crystal  symmetry  system  method  remark  result  measured
trigonal ordered CuIn₀.₅Ga₀.₅O₂  P3̄m1  -  PBE+U  -  Voigt–Reuss–Hill shear modulus 39.20 GPa; Young's modulus E in the Hill approximation 106.6 GPa; single-crystal elastic constant C11 171.3 GPa; single-crystal elastic constant C12 78.85 GPa; single-crystal elastic constant C13 85.53 GPa  -
LaAlPb  I41md  -  DFT-PBEsol  -  DOS near E_F (about ±0.2 eV) 0.386 states/eV per atom  -
orthorhombic Ga₂AlAs₃  Imm2  -  DFT-HSE06  -  theoretical direct gap E_g,dir 1.855 eV  -
MoS3  -  sheet  DFT-r2SCAN  doubtful: the cells may differ in a second way, such as a distortion that only some of them made, so their differences needn't come from the stated change  EA 5.49 eV  -
orthorhombic Pb₂TiRuO₆  Pmm2  +1.6% (001) biaxial strain, out-of-plane dimension fixed  vdW-DF-cx  doubtful: the k-mesh, or the interpolation on it, may be too coarse  DOS near E_F (about ±0.2 eV) 0.400 states/eV per atom; degree of spin polarisation around E_F 17.07 %  -
orthorhombic RuAuAg₂  Pmm2  -  DFT-PBE  -  D_calc 12.74 g/cm³; nearest-neighbor distance averaged over all atoms 2.733 angstrom; a-axis length 2.733 angstrom; lattice parameter b 4.811 angstrom; lattice parameter c 5.093 angstrom; mean Ru-site bond distance (CN = 12) 2.870 angstrom  -
rhombohedral TaSi₆C₅Ge₂  R3m  -  rev-vdW-DF2  -  D_calc 4.864 g/cm³; nearest-neighbor distance averaged over all atoms 2.054 angstrom; a-axis length 3.125 angstrom; lattice parameter c 67.19 angstrom; mean Ta-site bond distance (CN = 4) 2.080 angstrom  -
B20 OsSi  -  -  SevenNet-l3i5 (machine-learned potential)  -  mean atomic volume 13.8 Å³ per atom  volume = 13.22 Å³/atom (diffraction)
Ge3Si  R3m  -  SevenNet-0 (machine-learned potential)  -  mean atomic volume 22.6 Å³ per atom  -
orthorhombic ordered Ba₀.₅Sr₀.₅HfO₃  Pmm2  -  MACE-MPA-0 (machine-learned potential)  -  compression modulus 160 GPa  -
monoclinic ordered Sn₀.₃Ge₀.₄Si₀.₃  Cm  (100) plane strained biaxially by +1.6%  DFT-PBE  -  a-axis length 13.89 angstrom; lattice parameter b 4.272 angstrom; lattice parameter c 10.46 angstrom; D_calc 4.528 g/cm³; nearest-neighbor distance averaged over all atoms 2.539 angstrom; min. Sn–1NN distance 2.601 angstrom  -
zincblende Si₀.₅Ge₀.₅  -  -  DFT-PBE  -  polycrystalline P-wave velocity 6.265 km s⁻¹; transverse sound velocity v_t of the polycrystalline aggregate 3.854 km s⁻¹; θ_D^el 451.2 K  -
tetragonal ordered Na₀.₂₅Li₀.₇₅H₂N  I4̄  -  DFT (LDA)  doubtful: it includes the strain energy of another functional's geometry  enthalpy of formation -0.64 eV per atom  -
trigonal ordered InP₀.₅As₀.₅  P3m1  -  GFN1-xTB (tight binding)  -  Voigt–Reuss–Hill shear modulus 19.56 GPa; Young's modulus E in the Hill approximation 52.98 GPa; single-crystal elastic constant C11 88.34 GPa; single-crystal elastic constant C12 48.96 GPa; single-crystal elastic constant C13 40.55 GPa; single-crystal elastic constant C33 109.4 GPa  -
tetragonal TaCu  P4/nmm  -  DFT-PBEsol  -  DOS near E_F (about ±0.2 eV) 0.919 states/eV per atom; average Fermi velocity 3.133 10⁵ m/s  -
rhombohedral TiBi₂AlO₆  R3  -  MACE-MPA-0 (machine-learned potential)  -  compression modulus 114 GPa  -
rhombohedral W₂CSi  R3̄m  pressure: 4.5 GPa  DFT-r2SCAN  -  volume change -1.595 %  -
cubic Mn₃O₄  Fd3̄m  pressure: 8 GPa  WC  doubtful  DOS near E_F (about ±0.4 eV) 0.645 states/eV per atom; degree of spin polarisation around E_F 42.71 %  -
tetragonal WMoN  I4̄m2  -  rSCAN  doubtful: it includes the strain energy of another functional's geometry  enthalpy of formation -0.26 eV per atom  -
LiAuSb  P4/nmm  -  DFT (LDA)  -  D_calc 8.569 g/cm³; nearest-neighbor distance averaged over all atoms 2.737 angstrom  -
trigonal ordered Cd₀.₈₇₅Zn₀.₁₂₅S  P3m1  -  DFT-PBEsol  -  hole eff. mass (directional harmonic avg.) 0.340 m0  -
rock-salt HgTe  Fm-3m  -  MS2  -  mean atomic volume 26.9 Å³ per atom  HgTe (F-43m): volume = 33.50 Å³/atom (diffraction)
monoclinic NaCrF₄  P2₁/c  -  PBE+U  -  magnetic moment per atom 0.00 Bohr magnetons per atom  -
InAs  -  -  DFT-r2SCAN  -  mean atomic volume 28.4 Å³ per atom  volume = 27.79 Å³/atom (diffraction)
chalcopyrite ZnSnP2  I-42d  +1.5% uniaxial strain along [001]  PBE+D3(BJ)  -  strain-induced change in total energy 1.098 meV per atom; uniaxial normal stress (compression negative) 1.080 GPa  -
monoclinic Mn₃Cu₃GaO₈  C2/m  -  PBE+U  -  magnetic moment per atom 0.19 Bohr magnetons per atom  -
rhombohedral InGaNAs  R3m  -  SevenNet-0 (machine-learned potential)  -  single-crystal elastic constant C44 22.15 GPa; ν_H 0.443; theoretical Vickers hardness (H_v, empirical model) 1.251 GPa  -
ScBCO  -  2D sheet  DFT (LDA)  doubtful  ionisation energy 4.81 eV  -
1T-RhTe₂  -  -  PBE+D3(BJ)  -  lowest zone-center optical phonon frequency (negative if imaginary) 116.3 cm^-1  -
cubic TaW  Pm3̄m  -  MACE-MPA-0 (machine-learned potential)  -  relative energy E_rel (reference: Cmmm ordering) -37.62 meV per atom  -
cubic TiO₂  Fd3̄m  (110) plane strained biaxially by -0.75%  DFT-PBEsol  without LO-TO splitting  ω_max(Γ) 997 cm^-1  unstrained TiO2 (P42/mnm): highest zone-centre phonon = 828 cm⁻¹ (300 K, polarised Raman)
tetragonal ordered Ba₀.₅Sr₀.₅PbO₃  P4/mmm  -  DFT-PBE  -  enthalpy of formation -1.63 eV per atom  -